First-principles data

Within GW (G0W0@PBE), orthorhombic CdMgSSe in Pmm2 is found to have a theoretical minimum direct energy gap of 2.735 eV.

Within MACE-MPA-0 (machine-learned potential), cubic Sr$_{2}$PbSnO$_{6}$ in Fm$\bar{3}$m is found to have a bulk modulus B$_{0}$ of 129 GPa.

Within rev-vdW-DF2, W2SSeTe2 in P3m1 (+3% biaxial strain in the (0001) plane, other dimensions held) is found to have a lowest zone-centre optic mode frequency (negative when imaginary) of 20.14 cm-1.

Within PBE+D3(BJ), WNbS2Se2 in P3m1 is found to have an atomic volume of 19.2 A^3/atom.

orthorhombic Cs$_{2}$TaNbO$_{6}$ in Pmm2 ((001) in-plane biaxial strain of -1.2%) was studied in DFT-r2SCAN (remark: doubtful), where its CBM effective mass equals 0.56 m0.

Within PET-OMat-S (machine-learned potential), Mg6As3Bi in R-3m (+0.75% biaxial strain in the (0001) plane) is found to have an atomic volume of 25.7 A^3/atom.

Within PBE+D3(BJ), trigonal GeSSe in P3m1 is found to have a stiffness matrix element C44 of 11.00 GPa.

When unstrained RbAlO2 (Fd-3m) is measured, the volume is 15.47 Å³/atom (diffraction). cubic RbAlO$_{2}$ in Fd$\bar{3}$m ((111) in-plane biaxial strain of +1.6%) was studied in DFT-PBE, where its atomic volume equals 17.1 A^3/atom.

orthorhombic WVO$_{4}$ in Pmma was studied in DFT-PBE, where its net magnetization equals 0.22 Bohr magnetons per atom.

Within PBEsol+D3(BJ), tetragonal AgAlH$_{4}$ in I4$_{1}$/a (keeping the NaAlH$_{4}$ lattice) is found to have a theoretical VBM–CBM gap of 0.66 eV.

Mg2CaCl6 in C2/m was studied in PET-OMAD-S+D3(BJ) (machine-learned potential) (remark: without LO-TO splitting), where its ω$_{max}$(Γ) equals 349 cm-1.

Experiment gives Ag (P63/mmc) a volume of 18.04 Å³/atom (diffraction). Within DFT-PBEsol, 4H-Ag in P63/mmc (started as P63/mmc) is found to have an atomic volume of 16.7 A^3/atom.